Simulation summary

## Sr3Al10Si2 (strontium aluminum silicide) (I4/mmm, no. 139), (001) face
r²SCAN results
γ_surf: 0.65 J m-2

## Rb3GdLu2O6 (P63/mcm)
r²SCAN results
crystal density: 7.13 g/cm^3
atomisation energy per atom: 5.58 eV/atom

## RbIO4 (I41/a), no spin
r2SCAN+rVV10 results
volume: 18.4 A^3/atom
lab value: RbIO4 (I41/a): volume = 19.04 Å³/atom (diffraction)

## KLa2GdO4I2 (P4/mmm, no. 123)
r2SCAN+rVV10 results
volume: 23.1 A^3/atom

## Ag8Mn7ThF48 (silver manganese thorium fluoride) (P1, no. 1)
r2SCAN+U results
bulk modulus K: 31 GPa

## Sc2Cr2C3 (C2/m)
r²SCAN results
enthalpy of formation: -0.41 eV/atom

## Y2O3 (yttrium oxide) (R-3c, no. 167)
HSE results
enthalpy of formation: -3.67 eV/atom
lab value: Y2O3 (Ia-3): formation enthalpy = -1905.3 kJ/mol (298 K)

## InTh4Te3 (Im-3m)
r2SCAN+rVV10 results
enthalpy of formation: -0.96 eV/atom